Computed values

crystal & space group & case & lab value & method & result \\
\hline
cubic SrZrO3 & - & - & SrZrO3 (Pnma): volume = 13.79 Å³/atom (diffraction) & PBEsol & mean atomic volume 14.0 A^3/atom \\
anatase-type ZrO2 & I41/amd & +1% biaxial strain in the (001) plane & - & PBEsol & E(ε) − E(0) 2.121 meV per atom; avg. in-plane stress (+ = tension) 2.544 GPa \\